Computed values

crystal & symmetry & system & lab value & method & remark & formation energy [eV per atom] \\
\hline
Pt4Zn2CdAl & Amm2 & - & - & PBEsol & - & -0.59 \\
In2Al10P4Bi3As5 & P1 & - & - & PBEsol & - & -0.25 \\
Nb$_2$Se$_3$ & P3m1, No. 156 & - & - & optB88-vdW & doubtful: it includes the strain energy of another functional's geometry & -0.79 \\
Na$_2$ZnPH & P2$_1$/m, No. 11 & - & - & r²SCAN+D3(BJ)-ATM & - & -0.44 \\
V$_2$MoGe$_6$ & C222, No. 21 & - & - & BLYP & doubtful: it includes the strain energy of another functional's geometry & 0.24 \\
Ba$_5$Au$_2$O$_8$ & I4/mmm, No. 139 & - & - & PBEsol & - & -1.99 \\
Sc$_2$In$_2$GaN$_5$ & Immm, No. 71 & - & - & BEEF-vdW & doubtful: it includes the strain energy of another functional's geometry & -0.53 \\
InBi3S2SeTe3 & Imm2 & - & - & MACE-MPA-0 (machine-learned potential) & - & -0.12 \\
Hf3Zr3CoSb2 & P-62m & - & - & HSE06 & - & -0.59 \\
Sc3RuPt2 & P-3m1 & - & - & r²SCAN+SOC & doubtful: it includes the strain energy of another functional's geometry & -1.10 \\
ZrSnSe4 & P21/m & sheet, 1 layer & - & LDA & doubtful: it includes the strain energy of another functional's geometry & -0.78 \\
Mn2Fe4GeGa & Amm2 & - & - & MS-PBEl & doubtful: it includes the strain energy of another functional's geometry & -0.13 \\
chalcopyrite BeSiP$_2$ & - & - & - & GAM & - & -0.10 \\
Sr$_6$Si$_2$SO & C2/m, No. 12 & - & - & PBEsol & - & -1.16 \\
Ti$_2$CoNi$_3$Al$_{10}$ & Amm2, No. 38 & - & - & MACE-MPA-0 (machine-learned potential) & - & -0.52 \\
Ga$_7$Te$_{10}$ & R32, No. 155 & - & formation enthalpy -958 kJ/mol (relying on a tabulated enthalpy of Ga₂Te₃, at 298 K, by the electromotive force method) & LDA & doubtful: it includes the strain energy of another functional's geometry & -0.30 \\
Ta$_2$W$_3$ & R$\bar{3}$m, No. 166 & - & - & PET-OMat-S (machine-learned potential) & - & -0.10 \\
In2ZrSe3 & P21/m & - & - & HSE06 & doubtful: it includes the strain energy of another functional's geometry & -0.94 \\
Sc$_4$BiTe$_3$ & Cmmm, No. 65 & - & - & SOGGA11 & - & -1.35 \\
PdCoNiAuIn$_6$ & Pm, No. 6 & - & - & PBEsol & - & -0.20 \\
Au$_2$HgSiSTe$_3$ & Cm, No. 8 & - & - & PBEsol+D3 & doubtful: it includes the strain energy of another functional's geometry & -0.06 \\
Y$_5$Ru$_4$Ni & P4/mmm, No. 123 & - & - & r²SCAN+rVV10 & - & -0.33 \\
KBiS$_2$ & P$\bar{3}$m1, No. 164 & - & - & r2SCAN & - & -0.90 \\
BaZn$_3$Ga & I4mm, No. 107 & - & - & HSE06 & doubtful: it includes the strain energy of another functional's geometry & -0.26 \\
InAlPSb & R3m & - & - & OFR2 & doubtful: it includes the strain energy of another functional's geometry & -0.23 \\
ZnInSn & F$\bar{4}$3m, No. 216 & - & - & HSE06 & doubtful: it includes the strain energy of another functional's geometry & 0.09 \\
TiPo & P6$_3$/mmc, No. 194 & - & - & MS1 & doubtful: it includes the strain energy of another functional's geometry & -0.19 \\
YRh$_2$Zn$_2$ & P4/mbm, No. 127 & - & - & PBEsol & - & -0.52 \\
Ca$_4$Mn$_5$CuNi$_2$As$_8$ & Fmm2, No. 42 & - & - & PBEsol & - & -0.45 \\
Ag$_2$Cu & P4/nmm, No. 129 & - & - & LDA & doubtful: it includes the strain energy of another functional's geometry & 0.06 \\
Ti4In2C & I41/amd & - & - & r²SCAN+rVV10 & - & -0.55 \\
PtNb$_2$Te$_6$ & C2/m, No. 12 & - & - & rVV10 & - & -0.33 \\